| formula | space group | case | experiment | method | remark | result |
|---|---|---|---|---|---|---|
| Y3PbC | Pm-3m | - | - | rev-vdW-DF2 | - | density of electronic states g(E) within roughly 0.2 eV on either side of the Fermi level 0.455 states/eV per atom |
| aluminium | - | uniaxial strain ε = +2% along [001] | unstrained Al (Fm-3m): plasma energy 15.1 eV (Drude plasma energy), plasma energy 14.8 eV, plasma energy 15.3 eV (Drude fit to optical data), product of resistivity and mean free path 7.6 10⁻¹⁶ Ω m² (single crystal, by Fuchs' model, residual resistivity against thickness) | PBE | - | density of electronic states g(E) within roughly 0.2 eV on either side of the Fermi level 0.411 states/eV per atom; mean Fermi velocity ⟨v_F⟩ 14.50 10⁵ m/s; intraband plasma frequency ω_p (isotropic average) 12.44 eV; bare in-plane plasma frequency ω_p,ab 12.34 eV; Drude plasma energy ħω_p along the c axis 12.64 eV; (ρλ)_avg over directions 5.070 10⁻¹⁶ Ω m² |
| TaNbSi | P3m1, trigonal | - | - | LDA | - | density of electronic states g(E) within roughly 0.2 eV on either side of the Fermi level 0.491 states/eV per atom; mean Fermi velocity ⟨v_F⟩ 5.510 10⁵ m/s |
| Pt2Al3 | P-3m1, trigonal | - | - | r2SCAN | - | density of electronic states g(E) within roughly 0.2 eV on either side of the Fermi level 0.164 states/eV per atom; intraband plasma frequency ω_p (isotropic average) 5.537 eV; bare in-plane plasma frequency ω_p,ab 6.065 eV; Drude plasma energy ħω_p along the c axis 4.292 eV; (ρλ)_avg over directions 17.30 10⁻¹⁶ Ω m²; ab-plane ρ × λ 14.41 10⁻¹⁶ Ω m² |
| LaAuGe | P6_3mc, hexagonal | at 0.5 gigapascals | - | LDA | doubtful | density of electronic states g(E) within roughly 0.2 eV on either side of the Fermi level 0.293 states/eV per atom |
| rock-salt scandium monosulphide | Fm-3m, cubic | - | - | vdW-DF-C09 | - | density of electronic states g(E) within roughly 0.2 eV on either side of the Fermi level 0.503 states/eV per atom; mean Fermi velocity ⟨v_F⟩ 7.579 10⁵ m/s |
| NaSnSi | P4/nmm | on the lattice of NaAlSi | - | LDA | - | density of electronic states g(E) within roughly 0.2 eV on either side of the Fermi level 0.408 states/eV per atom |
| PbGaGeH | P3m1, trigonal | - | - | r2SCAN | - | density of electronic states g(E) within roughly 0.2 eV on either side of the Fermi level 0.160 states/eV per atom; mean Fermi velocity ⟨v_F⟩ 5.753 10⁵ m/s |
| YGa2 | P6/mmm, hexagonal | - | - | r2SCAN | - | density of electronic states g(E) within roughly 0.2 eV on either side of the Fermi level 0.361 states/eV per atom; mean Fermi velocity ⟨v_F⟩ 6.849 10⁵ m/s; intraband plasma frequency ω_p (isotropic average) 4.881 eV; bare in-plane plasma frequency ω_p,ab 5.158 eV; Drude plasma energy ħω_p along the c axis 4.275 eV; (ρλ)_avg over directions 15.30 10⁻¹⁶ Ω m² |
| HfZr2CN2 | P3m1 | - | - | PBE | - | density of electronic states g(E) within roughly 0.2 eV on either side of the Fermi level 0.291 states/eV per atom |
| alpha-titanium | - | at 3 gigapascals | Ti (P63/mmc) at ambient pressure: plasma energy 2.52 eV (Drude fit by eye to infrared optical constants) | r2SCAN | - | density of electronic states g(E) within roughly 0.2 eV on either side of the Fermi level 0.880 states/eV per atom; intraband plasma frequency ω_p (isotropic average) 3.984 eV; bare in-plane plasma frequency ω_p,ab 3.916 eV; Drude plasma energy ħω_p along the c axis 4.117 eV; (ρλ)_avg over directions 11.89 10⁻¹⁶ Ω m²; ab-plane ρ × λ 12.92 10⁻¹⁶ Ω m² |
| WSi3C4 | P3m1, trigonal | - | - | r2SCAN | - | density of electronic states g(E) within roughly 0.2 eV on either side of the Fermi level 0.214 states/eV per atom |